DFT results

Crystal & Space group & Case & experimental value & Theory & Remark & Result \\
\hline
Pd$_{4}$GeSi$_{3}$ & No. 4 & - & - & PET-OMat-S (machine-learned potential) & - & E$_{form}$ -0.50 eV/atom \\
Ba$_{3}$HfTi$_{2}$O$_{9}$ & No. 123 & - & - & SevenNet-l3i5 (machine-learned potential) & - & E$_{form}$ -3.17 eV/atom \\
ZrNbN$_{2}$ & No. 123 & biaxially strained by -3% in the (001) plane & - & revPBE & - & average DOS within approximately ±0.2 eV of the Fermi level 0.404 states/eV per atom; ⟨v$_{F}$⟩ 8.720 10⁵ m/s; total energy per atom referenced to zero strain 45.81 meV per atom; average in-plane stress (tensile positive) -22.79 GPa \\
HfNbN2 & P-6m2 & - & - & DFT (PBEsol) & - & volume per atom 10.9 Å3/atom \\
hcp Re & P63/mmc & - & shear modulus = 176 GPa (polycrystal, 293 K), Young's modulus = 460 GPa (hcp, 293 K, in tension), C11 = 616 GPa (single crystal), C12 = 273 GPa (single crystal), C13 = 206 GPa (single crystal, 298 K) & r2SCAN meta-GGA & - & average DOS within approximately ±0.2 eV of the Fermi level 0.742 states/eV per atom; Hill shear modulus 182.4 GPa; isotropic Young's modulus in the Voigt–Reuss–Hill (VRH) scheme 473.4 GPa; elastic constant C$_{11}$ 649.1 GPa; elastic constant C$_{12}$ 294.3 GPa; elastic constant C$_{13}$ 229.3 GPa \\
α-titanium aluminum carbide 312 & - & - & - & DFT (PBEsol) & - & volume per atom 12.4 Å3/atom \\
NiGaAs & No. 216 & - & - & DFT (PBE) & without LO-TO splitting & highest optical phonon frequency at Γ 190 cm^-1 \\
Li2FeCoO4 & I-4m2 & - & - & DFT (PBEsol) & doubtful & magnetic moment 0.45 μ_B/atom \\
Sc$_{3}$InAlN$_{5}$ & No. 160 & biaxially strained by +3% in the (0001) plane & - & r2SCAN meta-GGA & - & calculated band gap E$_{g}$ 1.03 eV \\
TaWS$_{4}$ & - & sheet & - & optB88-vdW & - & electron work function 5.97 eV \\
Cd$_{3}$MnAs$_{2}$I$_{2}$ & No. 156 & -1% [1$\bar{1}$00] uniaxial strain & - & DFT (PBE) & - & magnetic moment 0.62 μ_B/atom \\
PVSe$_{4}$ & No. 187 & - & - & DFT-LDA & - & average DOS within approximately ±0.2 eV of the Fermi level 0.473 states/eV per atom; spin polarization near E$_{F}$ -11.34 %; maximum atom-resolved spin moment 0.748 μB \\
Co$_{2}$Cu & No. 140 & - & - & DFT (PBE) & - & magnetic moment 1.11 μ_B/atom \\
Fe$_{2}$NCl & No. 156 & - & - & DFT (PBEsol) & - & average DOS within approximately ±0.2 eV of the Fermi level 0.694 states/eV per atom; ⟨v$_{F}$⟩ 2.252 10⁵ m/s; spin polarization near E$_{F}$ -3.57 %; maximum atom-resolved spin moment 2.742 μB \\
Cr$_{4}$MoN$_{5}$ & No. 187 & - & - & PET-OMat-S (machine-learned potential) & - & Hill shear modulus 170.7 GPa; isotropic Young's modulus in the Voigt–Reuss–Hill (VRH) scheme 441.1 GPa; elastic constant C$_{11}$ 587.1 GPa; elastic constant C$_{12}$ 217.8 GPa; elastic constant C$_{13}$ 186.4 GPa; elastic constant C$_{33}$ 856.8 GPa \\
Sc$_{3}$Mn$_{3}$Sn$_{2}$ & No. 187 & - & - & DFT (PBE) & - & density 5.881 g/cc; ⟨d$_{NN}$⟩ 2.930 Å; length of lattice vector a 6.107 Å; unit cell dimension c 4.696 Å; average distance from the Sc site to its 12 nearest neighbors 2.994 Å \\
V$_{4}$GaTe$_{8}$ & No. 216 & - & - & SevenNet-0 (machine-learned potential) & - & lowest zone-centre optic mode frequency (negative when imaginary) 60.05 cm^-1 \\
Co$_{2}$Ni$_{2}$CuPd & No. 156 & -1% [0001] uniaxial strain & - & EAM (force field) & - & volume per atom 11.9 Å3/atom \\
hexagonal Ni$_{2}$In & No. 194 & - & - & DFT (PBEsol) & - & E$_{form}$ -0.05 eV/atom \\
Si$_{3}$P$_{4}$ & No. 227 & - & - & r2SCAN meta-GGA & doubtful & average DOS within approximately ±0.4 eV of the Fermi level 0.263 states/eV per atom \\
alpha-quartz silica & - & +3% [0001] uniaxial strain & - & DFT (PBEsol) & doubtful & hole effective mass m$_{h}$* harmonically averaged over directions 3.098 m_0 \\
MnNiB2P2 & Pm & -2.4% biaxial strain in the (010) plane & - & MACE-MPA-0 (machine-learned potential) & - & total energy per atom referenced to zero strain 10.59 meV per atom; average in-plane stress (tensile positive) -6.737 GPa \\
CuTaO$_{3}$ & No. 167 & - & - & DFT (PBEsol) & doubtful & hole effective mass m$_{h}$* harmonically averaged over directions 2.168 m_0 \\
AlB5N6 & P3m1 & +1% uniaxial strain along [1-100] & - & DFT (PBE) & - & volume per atom 6.8 Å3/atom \\
ZrV$_{5}$CN$_{5}$ & No. 156 & - & - & TPSS & - & average DOS within approximately ±0.4 eV of the Fermi level 0.422 states/eV per atom \\
rocksalt zirconium nitride & No. 225 & uniaxial strain ∥ [111]: +3%, transverse dimensions constant & - & DFT (PBE) & - & average DOS within approximately ±0.2 eV of the Fermi level 0.343 states/eV per atom; ⟨v$_{F}$⟩ 9.767 10⁵ m/s; total energy per atom referenced to zero strain 13.72 meV per atom; tension-positive uniaxial stress 11.51 GPa \\
WMoSSe$_{3}$ & No. 8 & - & - & GFN1-xTB (tight binding) & - & hole effective mass m$_{h}$* harmonically averaged over directions 0.936 m_0; Hill shear modulus 34.42 GPa; isotropic Young's modulus in the Voigt–Reuss–Hill (VRH) scheme 84.66 GPa; VRH Poisson's ratio 0.230 \\
CdZnAl$_{4}$O$_{8}$ & No. 216 & +3% [110] uniaxial strain & - & DFT (PBE) & doubtful & hole effective mass m$_{h}$* harmonically averaged over directions 0.888 m_0 \\
PbSiGe$_{2}$ & No. 160 & using the SnSiGe$_{2}$ cell parameters & - & DFT (PBEsol) & - & average DOS within approximately ±0.2 eV of the Fermi level 0.127 states/eV per atom \\
SrPbTi$_{2}$O$_{6}$ & No. 25 & using the BaPbTi$_{2}$O$_{6}$ cell parameters & Pb0.5Sr0.5TiO3 (alloy): optical gap = 3.55 eV (film) & PBEsol0 & - & calculated band gap E$_{g}$ 4.07 eV \\
CdZnSe$_{2}$ & No. 156 & - & CdZnSe2 (alloy, F-43m): band gap = 2.1 eV (experimental value quoted from Adachi's 2009 compilation) & DFT (PBE) & - & calculated band gap E$_{g}$ 0.76 eV \\
GeSiO4 & Cmmm & +3% shear strain between [001] and [010] & - & rigid-ion Morse (force field) & - & total energy per atom referenced to zero strain 2.232 meV per atom; shear stress σ$_{s}$ 2.728 GPa \\